Cd2ZnTe3 in Imm2, +1.5% uniaxial strain along [001]; DFT (PBE); lowest optical-branch frequency at the BZ center (negative for an imaginary mode) 37.45 cm-1
CSi3 in P3m1; DFT-LDA; lowest optical-branch frequency at the BZ center (negative for an imaginary mode) 140.7 cm-1
NaCl-type LaP, biaxial ε_∥ = +1.2%, (001) plane; PET-OMat-S (machine-learned potential); lowest optical-branch frequency at the BZ center (negative for an imaginary mode) 122.3 cm-1
ZrSiO4 in P4/nbm; DFT (PBEsol); lowest optical-branch frequency at the BZ center (negative for an imaginary mode) 169.3 cm-1; average electronic part of the relative permittivity 4.735; orientationally averaged refractive index in the long-wavelength limit 2.176; birefringence (n_e − n_o) -0.076 [lab value: ZrSiO4 (zircon, I41/amd): electronic permittivity 3.84 (at optical frequencies, approximate), refractive index 1.923 (white light), size of the birefringence 0.053 (at 589 nm)]
BiClTe in P63mc, +1.5% [0001] uniaxial strain, lateral dimensions fixed; rVV10; lowest optical-branch frequency at the BZ center (negative for an imaginary mode) 18.96 cm-1
CaF2 in Fm-3m; DFT (PBEsol); lowest optical-branch frequency at the BZ center (negative for an imaginary mode) 254.0 cm-1; average electronic part of the relative permittivity 2.313; orientationally averaged refractive index in the long-wavelength limit 1.521; birefringence (n_e − n_o) 0.000 [lab value: electronic permittivity 2.06 (fluorite, above 10^12 Hz), refractive index 1.43 (fluorite, at 1000 nm); CaF2 (Fm-3m): size of the birefringence 0.0025 (evaporated film, from columnar microstructure, optic axis normal to film)]
Ga2PAs in P-4m2, on the lattice of In2PAs; RPBE; lowest optical-branch frequency at the BZ center (negative for an imaginary mode) 83.18 cm-1
AlO3Sc, 2D slab; DFT (PBEsol); lowest optical-branch frequency at the BZ center (negative for an imaginary mode) -67.86 cm-1
hcp Hf in P63/mmc, biaxial ε_∥ = -0.75%, (10-10) plane; DFT (PBE); lowest optical-branch frequency at the BZ center (negative for an imaginary mode) 75.22 cm-1
AsGa3P2 in P3m1, pressure: 8 GPa; DFT (PBEsol); lowest optical-branch frequency at the BZ center (negative for an imaginary mode) 53.47 cm-1; average electronic part of the relative permittivity 10.81; orientationally averaged refractive index in the long-wavelength limit 3.288
ordered Mg0.5Hg0.5Se in P3m1, -0.75% [1-100] uniaxial strain; vdW-DF-cx; lowest optical-branch frequency at the BZ center (negative for an imaginary mode) 33.37 cm-1
ordered CuIn0.5Ga0.5O2 in C2/m, pressure: 7.5 GPa; MACE-MPA-0 (machine-learned potential); lowest optical-branch frequency at the BZ center (negative for an imaginary mode) 83.61 cm-1
zincblende Si0.5Ge0.5, -1% [111] uniaxial strain; DFT-LDA; lowest optical-branch frequency at the BZ center (negative for an imaginary mode) 417.8 cm-1
hexagonal TeZn in P63mc, biaxial ε_∥ = +0.5%, (0001) plane; DFT (PBE); lowest optical-branch frequency at the BZ center (negative for an imaginary mode) 41.35 cm-1
C3Ge5 in P-43m, +1% [001] uniaxial strain; DFT (PBE); lowest optical-branch frequency at the BZ center (negative for an imaginary mode) 135.9 cm-1
ordered LiCl0.8Br0.2 in I4/mmm; r2SCAN+rVV10; lowest optical-branch frequency at the BZ center (negative for an imaginary mode) 67.07 cm-1
O4SiTi in Cmmm, biaxial ε_∥ = -2%, (001) plane; rigid-ion Morse (force field); lowest optical-branch frequency at the BZ center (negative for an imaginary mode) -98.08 cm-1
AgCl2Cu in P3m1, (0001)-plane biaxial strain: +2.4%, cell clamped out of plane; GFN1-xTB (tight binding); lowest optical-branch frequency at the BZ center (negative for an imaginary mode) 45.27 cm-1
S2Se3TeZn6 in P3m1; PET-MAD-S 1.6 (machine-learned potential); lowest optical-branch frequency at the BZ center (negative for an imaginary mode) 32.74 cm-1
3C-CSi, biaxial ε_∥ = +2%, (111) plane; DFT (PBE); lowest optical-branch frequency at the BZ center (negative for an imaginary mode) 735.2 cm-1; average electronic part of the relative permittivity 7.099; orientationally averaged refractive index in the long-wavelength limit 2.664; birefringence (n_e − n_o) -0.040 [lab value: unstrained CSi (F-43m): electronic permittivity 6.52; unstrained CSi (phase not stated): size of the birefringence 0.043 (visible); unstrained CSi (zincblende, F-43m): refractive index 2.6]
ordered Ge1.5Si1.5N4 in R3; PET-OMAD-S (machine-learned potential); lowest optical-branch frequency at the BZ center (negative for an imaginary mode) 166.5 cm-1
Na2TaNbO6 in P4/m; DFT (PBE); lowest optical-branch frequency at the BZ center (negative for an imaginary mode) -150.8 cm-1
S4SnZr in P2/m, +2% [001] uniaxial strain; PBE+D3(BJ); lowest optical-branch frequency at the BZ center (negative for an imaginary mode) 37.99 cm-1
InNa3Se2 in Pmmm; DFT-LDA; lowest optical-branch frequency at the BZ center (negative for an imaginary mode) -111.5 cm-1
PbSe, 2D slab; DFT-LDA; lowest optical-branch frequency at the BZ center (negative for an imaginary mode) 36.72 cm-1
AlCuSe4Si in I-4, biaxial ε_∥ = -3%, (001) plane; PET-OMat-S (machine-learned potential); lowest optical-branch frequency at the BZ center (negative for an imaginary mode) 74.52 cm-1
MoS2, 2D slab, biaxial in-plane strain ε = +2%; DFT (PBEsol); lowest optical-branch frequency at the BZ center (negative for an imaginary mode) 279.2 cm-1
ordered AlTe0.25Se0.5S0.25, 2D slab; PBE+D3(BJ); lowest optical-branch frequency at the BZ center (negative for an imaginary mode) 58.71 cm-1
SSeW, 2D slab, biaxial in-plane strain ε = +1%; DFT (PBEsol); lowest optical-branch frequency at the BZ center (negative for an imaginary mode) 200.6 cm-1
ordered In0.25Al0.75N in P3m1, -3.6% [0001] uniaxial strain; PET-OMat-S (machine-learned potential); lowest optical-branch frequency at the BZ center (negative for an imaginary mode) 99.10 cm-1
beta-Si3N4 in P63/m, -0.8% biaxial strain in the (11-20) plane; DFT (PBEsol); lowest optical-branch frequency at the BZ center (negative for an imaginary mode) 172.5 cm-1; average electronic part of the relative permittivity 4.304 [lab value: unstrained Si3N4 (P63/m): electronic permittivity 4]
ordered In0.5Ga0.5P in P3m1, biaxial ε_∥ = -1.6%, (0001) plane; DFT (PBE); lowest optical-branch frequency at the BZ center (negative for an imaginary mode) 61.87 cm-1